Sc2Ge2Te5 (P-3m1, #164), +2% biaxial strain in the (0001) plane by rev-vdW-DF2 -> lattice constant a 4.254 Å, lattice constant c 16.81 Å, density 5.503 g/cm³, mean distance to the nearest neighbour 2.935 Å, shortest distance from Ge to its first shell of neighbours 2.982 Å, longest distance from Ge to its first shell of neighbours 3.017 Å
Na4Ag2Mn3O6 (C2/c, #15) by PBE+U -> lattice constant a 12.88 Å, lattice constant b 12.42 Å, lattice constant c 5.989 Å, β of the conventional cell 111.2 °
NaZnF3 (Pnma), -1.5% biaxial strain in the (001) plane by r²SCAN -> lattice constant a 5.509 Å, lattice constant b 7.590 Å, lattice constant c 5.437 Å, density 4.247 g/cm³, mean distance to the nearest neighbour 2.061 Å, shortest distance from Na to its first shell of neighbours 2.243 Å; vs experiment: NaZnF3 (Pnma): a = 5.579, b = 7.765, c = 5.409 Å (293 K, diffraction, on the paper's own axes)
GaAlN2 (P3m1, #156) by PBE -> lattice constant a 3.172 Å, lattice constant c 5.143 Å, density 4.623 g/cm³, mean distance to the nearest neighbour 1.922 Å, shortest distance from Al to its first shell of neighbours 1.908 Å, longest distance from Al to its first shell of neighbours 1.920 Å
PdNiZn2 (P4/mmm, #123), -1.6% uniaxial strain along [110] by PBE -> lattice constant a 2.983 Å, lattice constant c 5.978 Å, density 9.239 g/cm³, mean distance to the nearest neighbour 2.553 Å, shortest distance from Pd to its first shell of neighbours 2.651 Å, longest distance from Pd to its first shell of neighbours 2.989 Å
K2CuAs (Cmcm, #63), -0.75% biaxial strain in the (001) plane by PBE -> lattice constant a 10.08 Å, lattice constant b 7.565 Å, lattice constant c 6.000 Å, density 3.147 g/cm³, mean distance to the nearest neighbour 2.877 Å, shortest distance from Cu to its first shell of neighbours 2.355 Å
Ti4GeSi7 (C2, #5) by r²SCAN -> lattice constant a 4.816 Å, lattice constant b 8.269 Å, lattice constant c 8.563 Å, density 4.487 g/cm³, mean distance to the nearest neighbour 2.532 Å, β of the conventional cell 90.04 °
sinoite (disilicon dinitride oxide), +2.4% biaxial strain in the (010) plane by PBEsol -> lattice constant a 9.145 Å, lattice constant b 5.454 Å, lattice constant c 4.985 Å, density 2.676 g/cm³, mean distance to the nearest neighbour 1.685 Å, shortest distance from Si to its first shell of neighbours 1.647 Å; vs experiment: Si2N2O (Cmc21): a = 8.843, b = 5.473, c = 4.835 Å (on the paper's own axes); unstrained Si2N2O (sinoite, Cmc21): density 2.84 g/cm³ (calculated from X-ray cell)
KLaTi2O6 (Amm2), +1% uniaxial strain along [100] by PBEsol -> lattice constant a 7.882 Å, lattice constant b 5.480 Å, lattice constant c 5.480 Å, density 5.187 g/cm³, mean distance to the nearest neighbour 2.090 Å, shortest distance from K to its first shell of neighbours 2.734 Å
Na2MgPbO4 (I-4m2, #119), at 3 GPa by PBEsol -> lattice constant a 4.513 Å, lattice constant c 9.098 Å, density 6.121 g/cm³, mean distance to the nearest neighbour 2.114 Å, mean distance from the Mg site to its 6 nearest neighbours 2.188 Å
dinickel germanide (P6_3/mmc, #194) by PBE -> lattice constant a 4.030 Å, lattice constant c 5.099 Å, density 8.799 g/cm³, mean distance to the nearest neighbour 2.401 Å; vs experiment: a = 3.95, c = 5.04 Å (NiAs type)
SrFeCO2 (P4/mmm, #123) by PBEsol -> lattice constant a 3.984 Å, lattice constant c 3.602 Å, density 5.444 g/cm³, mean distance to the nearest neighbour 2.054 Å
Ba3HfTi2O9 (P4/mmm, #123), +1% uniaxial strain along [001] by PBE -> lattice constant a 4.085 Å, lattice constant c 12.31 Å, density 6.711 g/cm³, mean distance to the nearest neighbour 2.188 Å, shortest distance from Hf to its first shell of neighbours 2.043 Å, longest distance from Hf to its first shell of neighbours 2.155 Å
Tb3Ni4Ge4 (Immm, #71) by PBE -> lattice constant a 4.102 Å, lattice constant b 6.717 Å, lattice constant c 13.56 Å
LaMnGe2 (I4_1/amd, #141) by PBE -> lattice constant a 4.190 Å, lattice constant c 38.30 Å
Lu12V3In2 (I4/mmm) by PBE -> lattice constant a 9.675 Å, lattice constant c 9.408 Å